DFT (PBEsol) gives tantalum dioxychloride (P4/mmm) (remark: doubtful) a hole eff. mass (directional harmonic avg.) of 1.751 m_0.
In experiments on unstrained CsPbBr3 (Pnma), the hole mass is 0.26 m_e (angle-resolved photoelectron spectroscopy). DFT (LDA) gives cubic cesium lead bromide (Pm-3m) (-3% uniaxial strain parallel to [110]) a hole eff. mass (directional harmonic avg.) of 0.131 m_0.
GFN1-xTB (tight binding) predicts that ordered W0.25Mo0.75S2 (P-6m2) ((0001) plane strained biaxially by +1%, remaining dimensions unchanged) (remark: doubtful: it relaxed to a cell whose proportions differ from the given one's by over 8%) has a hole eff. mass (directional harmonic avg.) of 0.848 m_0, an E(ε) − E(0) of 2.195 meV atom⁻¹ and a mean in-plane normal stress in the tension-positive convention of 1.974 GPa.
DFT (PBE) gives titanium tetrabromide (C2/c) (biaxial ε_∥ = +1.2%, (001) plane) (remark: doubtful) a hole eff. mass (directional harmonic avg.) of 1.003 m_0.
AM05 gives Ag2PdBr4 (P4/mmm) (remark: doubtful: the gap is so narrow that the bands may be inverted) a hole eff. mass (directional harmonic avg.) of 0.842 m_0.
DFT (PBEsol) predicts that ScGaAl2N4 (P3m1) has a hole eff. mass (directional harmonic avg.) of 0.703 m_0, a Voigt–Reuss–Hill shear modulus of 73.84 GPa, a VRH Young's modulus of 194.7 GPa, an elastic stiffness constant C11 of 311.4 GPa and an elastic stiffness constant C12 of 119.8 GPa.
DFT (PBE) gives ScGa2Al3N6 (Cm) a hole eff. mass (directional harmonic avg.) of 1.578 m_0.
DFT (PBEsol) predicts that ordered W0.5Mo0.5O3 (P21) (biaxial ε_∥ = -1%, (001) plane) (remark: doubtful) has a hole eff. mass (directional harmonic avg.) of 1.710 m_0.
DFT (LDA) gives Na3AsSe3 (P213) (biaxial ε_∥ = -2.4%, (001) plane) a hole eff. mass (directional harmonic avg.) of 1.692 m_0.
r2SCAN+D3(BJ) predicts that HgSiO3 (R32) has a hole eff. mass (directional harmonic avg.) of 1.152 m_0.
DFT (PBEsol) gives lithium disilicate (Ccc2) ((001) plane strained biaxially by +3%, remaining dimensions unchanged) (remark: doubtful) a hole eff. mass (directional harmonic avg.) of 4.044 m_0 and an E(ε) − E(0) of 11.43 meV atom⁻¹.
PBE+D3(BJ) gives ordered ZrSe1.5S0.5 (Cm) (biaxial ε_∥ = +1%, (100) plane) (remark: doubtful: the gap is so narrow that the bands may be inverted) a hole eff. mass (directional harmonic avg.) of 0.401 m_0.
DFT (PBE) predicts that YGaSc2Al2N6 (C2) (at 2 gigapascals) has a hole eff. mass (directional harmonic avg.) of 0.480 m_0.
DFT (r2SCAN) gives ordered Sn0.5Si0.5O2 (P2) ((010) plane strained biaxially by +2.4%, remaining dimensions unchanged) a hole eff. mass (directional harmonic avg.) of 4.237 m_0.
GLLB-SC predicts that As2STe2 (R3m) has a hole eff. mass (directional harmonic avg.) of 0.050 m_0.
DFT (PBEsol) gives In7P6As (R3m) (remark: doubtful: the gap is so narrow that the bands may be inverted) a hole eff. mass (directional harmonic avg.) of 0.095 m_0.
r2SCAN+rVV10 predicts that GeBi2Sb2Se7 (P-3m1) (remark: doubtful: the gap is so narrow that the bands may be inverted) has a hole eff. mass (directional harmonic avg.) of 0.130 m_0.
SCAN predicts that titanium orthosilicate (P2) (-3.6% uniaxial strain parallel to [010]) (remark: doubtful) has a hole eff. mass (directional harmonic avg.) of 2.218 m_0.
GFN1-xTB (tight binding) predicts that GeSi11 (C2) (applied [100]–[010] shear of +1.5%) has a hole eff. mass (directional harmonic avg.) of 0.302 m_0, an E(ε) − E(0) of 0.877 meV atom⁻¹ and a shear stress σ_s of 0.843 GPa.
DFT (PBE) predicts that Pb2HfSnO6 (I4mm) has a hole eff. mass (directional harmonic avg.) of 0.690 m_0.
DFT (LDA) gives AgNCO (R3m) (in the unit cell of NaNCO) a hole eff. mass (directional harmonic avg.) of 1.129 m_0.
DFT (PBE) gives Ge2Bi2Te5 (Cm) (-2% biaxial strain in the (100) plane) (remark: doubtful: the gap is so narrow that the bands may be inverted) a hole eff. mass (directional harmonic avg.) of 0.261 m_0.
DFT (PBE) gives CuAu-ordered GaP0.5As0.5 (P-4m2) (biaxial ε_∥ = +1.6%, (001) plane) a hole eff. mass (directional harmonic avg.) of 0.099 m_0, an E(ε) − E(0) of 3.885 meV atom⁻¹ and a mean in-plane normal stress in the tension-positive convention of 1.817 GPa.
SCAN predicts that chalcopyrite magnesium silicon nitride (+0.5% uniaxial strain parallel to [001]) (remark: doubtful: the differences between the cells may be largely numerical noise or rounding) has a hole eff. mass (directional harmonic avg.) of 1.473 m_0.
DFT (PBE) gives ordered Ge0.25Si0.75O2 (P2/m) (biaxial ε_∥ = -1%, (001) plane) a hole eff. mass (directional harmonic avg.) of 1.323 m_0, an E(ε) − E(0) of 2.848 meV atom⁻¹ and a mean in-plane normal stress in the tension-positive convention of -5.087 GPa.
WC gives a freestanding sheet of ordered GeS0.5Se0.5 (biaxial in-plane strain ε = -1%) a hole eff. mass (directional harmonic avg.) of 0.135 m_0, an E(ε) − E(0) of 1.998 meV atom⁻¹ and an average in-plane stress σ_2D (+ tensile, − compressive) of -0.770 N/m.
PBEsol+D3 gives ordered Ga0.5Al0.5P (Cm) (+1.2% uniaxial strain parallel to [010]) a hole eff. mass (directional harmonic avg.) of 0.360 m_0.
DFT (PBE) gives ordered Na0.5Li0.5SbF6 (R-3m) ((10-10) plane strained biaxially by +1.6%, remaining dimensions unchanged) (remark: doubtful) a hole eff. mass (directional harmonic avg.) of 4.870 m_0.
r2SCAN+rVV10 gives Pb2SrF6 (I4/mmm) a hole eff. mass (directional harmonic avg.) of 1.723 m_0.
DFT (PBEsol) predicts that MgCdAs2O7 (C2) (in the unit cell of MgZnAs2O7) has a hole eff. mass (directional harmonic avg.) of 2.304 m_0.
r2SCAN+D3(BJ) gives ordered SnPtS3.5Se0.5 (Cm) (-3% uniaxial strain parallel to [100]) a hole eff. mass (directional harmonic avg.) of 0.843 m_0, an E(ε) − E(0) of 1.365 meV atom⁻¹ and a σ (uniaxial, tension positive) of -0.590 GPa.
AM05 predicts that lithium aluminum hexahydride (R-3) (+1% uniaxial strain parallel to [0001]) has a hole eff. mass (directional harmonic avg.) of 0.968 m_0.